Simulation summary

Cd3Mg3S4Te2 (P3m1) by hybrid DFT (HSE06) => formation energy -0.99 eV per atom
Zn3SSeTe (Cm, #8) by DFT (r2SCAN) => formation energy -0.77 eV per atom
Ti4V2CN5 (P3m1) by hybrid DFT (HSE06) (remark: doubtful: it includes the strain energy of another functional's geometry) => formation energy -1.34 eV per atom
BeCu2GeSe4 (I-42m) by DFT (PBEsol) => formation energy -0.34 eV per atom
Y4FeRuNi2 (I4/mmm) by optB88-vdW (remark: doubtful: it includes the strain energy of another functional's geometry) => formation energy -0.33 eV per atom
In4BAs2PSb2 (Cm, #8) by DFT (r2SCAN) => formation energy -0.14 eV per atom
Mg2RuGa3 (R-3m, #166) by mBEEF (remark: doubtful: it includes the strain energy of another functional's geometry) => formation energy -0.39 eV per atom
CsRbNa2Se2 (P4mm, #99) by RPA@r2SCAN => formation energy -1.34 eV per atom
AgCu2Pt (I-4m2, #119) by DFT (PBEsol) => formation energy 0.00 eV per atom
Rb2K2OBr2 (I4/mmm, #139) by DFT (r2SCAN) => formation energy -1.71 eV per atom
LiK3S2 (P-4m2) by DFT (PBEsol) => formation energy -1.02 eV per atom
Sb3PS2Se4 (Cm, #8) by HSE06+D3(BJ) => formation energy -0.19 eV per atom
Sr2Ag (I4/mcm, #140) by DFT (r2SCAN) => formation energy -0.17 eV per atom
BaSnS3 (R-3c, #167) by DFT-LDA => formation energy -1.18 eV per atom
BaAu3Ga2 (P6/mmm, #191) by DFT (PBEsol) => formation energy -0.49 eV per atom
ZrAgSn (I4mm, #107) by r2SCAN+D3(BJ)-ATM => formation energy -0.13 eV per atom
Sc2BiSbO8 (Immm, #71) by MACE-MPA-0 (machine-learned potential) => formation energy -2.31 eV per atom
WAg2Cu (I4/mmm, #139) by vdW-DF2 (remark: doubtful: it includes the strain energy of another functional's geometry) => formation energy 0.91 eV per atom
Ba2ZnGe (R3m) by hybrid DFT (HSE06) => formation energy -0.42 eV per atom
LuNiSiN (P4/nmm, #129) by hybrid DFT (HSE06) (remark: doubtful: it includes the strain energy of another functional's geometry) => formation energy -1.16 eV per atom
PtAu5 (Cmmm, #65) by hybrid DFT (HSE06) => formation energy 0.00 eV per atom
Ga3Ge (Fm-3m, #225) by hybrid DFT (HSE06) => formation energy 0.21 eV per atom
MoNi3 (Pm-3n, #223) by r2SCAN-L => formation energy -0.02 eV per atom
MgZrAuAg (F-43m) by DFT-LDA => formation energy -0.46 eV per atom
Sn7Si (R3m) by hybrid DFT (HSE06) => formation energy 0.07 eV per atom
Ti4RhAg (P4/mmm, #123) by DFT (r2SCAN) => formation energy -0.35 eV per atom
CaAu2O4 (I41/a, #88) by PBEsol+D3 (remark: doubtful: it includes the strain energy of another functional's geometry) => formation energy -1.30 eV per atom
Zn2AsI (I-42d) by DFT (PBEsol) => formation energy -0.34 eV per atom
Co2MnAl (P4/mmm, #123) by optB88-vdW => formation energy -0.34 eV per atom [experimental value: Co2MnAl (alloy, Pm-3m): formation enthalpy = -110.4 kJ/mol (298 K, high-temperature direct synthesis calorimetry)]
LiCdPSe4 (I-4) by PET-OMat-S (machine-learned potential) => formation energy -0.50 eV per atom
Li2CdI4 (P-42m) by rSCAN (remark: doubtful: it includes the strain energy of another functional's geometry) => formation energy -1.23 eV per atom
chromium diarsenide (P-6m2, #187) by RPA@r2SCAN => formation energy -0.09 eV per atom